With DFT (r2SCAN), we obtain for Pb5S2Se2Te (R3m) (+2% uniaxial strain along [0001], other dimensions held) an energy relative to the unstrained cell of 2.612 meV/atom and a uniaxial stress, positive in tension of 1.426 GPa. With DFT (PBEsol), we obtain for Al2B4N3P3 (C222, No. 21) a formation energy of -0.5 eV per atom. With PBEsol+SOC, we obtain for CuI (F-43m, No. 216) (in the CuAt lattice) (remark: without LO-TO splitting) a highest zone-center phonon of 96 cm⁻¹. In experiments on unstrained CuI (F-43m), the highest zone-centre phonon is 133 cm⁻¹ (single crystal, 80 K, Raman). Calculations on Mg2LuAs2 (P-3m1) with DFT-LDA yield a volume of 20 Å³ per atom. With DFT (r2SCAN), we obtain for Hg3ZnSeS2Te (Cm, No. 8) a formation energy of -0.3 eV per atom. With rVV10, we obtain for PNO2F6 (C2/m, No. 12) (under 1 GPa pressure) a theoretical smallest direct gap of 3.433 eV. With hybrid DFT (HSE06), we obtain for isoferroplatinum (FePt3) (remark: not the ground state; without LO-TO splitting) a highest zone-center phonon of 189 cm⁻¹. With MACE-MPA-0 (machine-learned potential), we obtain for La6BiO12 (R-3, No. 148) a shear modulus (Hill average) of 42.56 GPa, a Young's modulus (Hill average) of 113.4 GPa, an elastic constant C11 of 168.8 GPa, an elastic constant C12 of 92.09 GPa, an elastic constant C13 of 76.51 GPa and an elastic constant C33 of 186.5 GPa.